Simulation summary

## orthorhombic stannous selenide in Pnma
LDA results
C33: 50.9 GPa
C44: 48.1 GPa
C66: 18.9 GPa

## CeCu2Si2 in I4/mmm
r²SCAN+D3 results
C33: 206 GPa
C44: 96.3 GPa
C66: 72.6 GPa

## NaCaB5O6(OH)6·5H2O in P-1
HSEsol results
effective isotropic shear modulus μ: 20.7 GPa
aggregate Young's modulus: 53.3 GPa
aggregate Poisson's ratio: 0.285
C11: 86.3 GPa
C12: 19.4 GPa
C13: 21.6 GPa

## Tl2Cu2SnS4 in Ibam
HSEsol results
atomic volume: 22 Å³ per atom
observed: volume = 22.58 Å³/atom (175 K, diffraction)

## SrIn2As2 in P6_3/mmc
r²SCANh results
calculated energy gap: 0.4 eV

## xenotime-type scandium(III) phosphate
r²SCANh results
remark: the highest of several in any direction
zone-center LO phonon frequency: 1224 cm^-1

## BaEr2ZnO5 in Pnma
PBE+D3 results
low-frequency dielectric constant: 20
observed: static permittivity = 16.3 (ceramic, at 9.9 GHz)

## CsGdZnTe3 in Cmcm, lattice parameters and atomic positions from r2SCAN+rVV10
r²SCAN+U, with Gd³⁺ and U = 5 eV results
calculated energy gap: 1.5 eV
observed: optical gap = 2.13 eV (at an unstated temperature, by optical absorption, on a single crystal)

## cubic lutetium dihydride
rVV10 results
atomic volume: 11 Å³ per atom
observed: volume = 10.62 Å³/atom (diffraction)

## La5Si3 in I4/mcm
PBEsol results
spin magnetic moment of La: 0.00 μ_B

## plumbous oxide (PbO) in P4/nmm
HSEsol results
calculated minimum direct energy gap: 3.01 eV
observed: smallest direct gap = 2.84 eV (300 K, optical absorption)

## AlB2-type terbium diboride
revPBE+D3 results
a-axis lattice constant: 3.261 Å
c: 3.873 Å
observed: a = 3.296, c = 3.889 Å (diffraction)

## strontium selenate (SrSeO4) in P2_1/c, with r2SCAN cell and atomic positions
mBJ results
calculated minimum direct energy gap: 6.39 eV

## K2EuGeSe5 in P21/c
r²SCANh results
net magnetization: 0.8 μ_B/atom

## titanium(III) oxide chloride (TiOCl) in Pmmn
PBEsol results
C33: 4.8 GPa
C44: 2.0 GPa
C66: 42.4 GPa

## sodium triborate (NaB3O5) in P2_1/c
AM05 results
a-axis lattice constant: 9.207 Å
b-axis length: 11.081 Å
c: 12.187 Å
crystallographic angle β: 91.10 °